We ran DFT-PBEsol on the cobalt platinum silicide Co2PtSi6 [Immm] (constrained to the Co2NiSi6 lattice) and found that its calculated band gap is 0.00 eV.

When Sn3S4Se2 [P-3m1] (+1.5% biaxial strain in (0001), no Poisson relaxation) is calculated with B3LYP, the calculated band gap is 1.97 eV.

When tetragonal BaTiO3 [P4mm] is calculated with GW (G0W0 from PBE), the calculated band gap is 3.33 eV. When it is measured, the band gap is 3.3 eV (perovskite, approximate).

We ran PBE0@PBE on the barium zirconium tin oxide Ba2ZrSnO6 [I4/m] (constrained to the Sr2ZrSnO6 lattice) and found that its calculated band gap is 7.32 eV. As measured, unstrained BaZr0.5Sn0.5O3 (alloy, Pm-3m) has a band gap of 4.2 eV (UV-vis diffuse reflectance at room temperature).

We ran HSE03 on HCoO2 [Pmn21] (on the lattice of HFeO2) and found that its calculated band gap is 2.27 eV.

We ran DFT-PBE on the Au-Zn compound Au7Zn [P2/m] ([010] axis strained uniaxially by +1.5%) and found that its calculated band gap is 0.00 eV.

We ran DFT-PBEsol on Mn7FeNi8 [Fmmm] and found that its calculated band gap is 0.00 eV.

When Ge8Se3Te5 [Cm] (+1.5% biaxial strain in the (001) plane) is calculated with HSE06@PBE, the calculated band gap is 0.43 eV.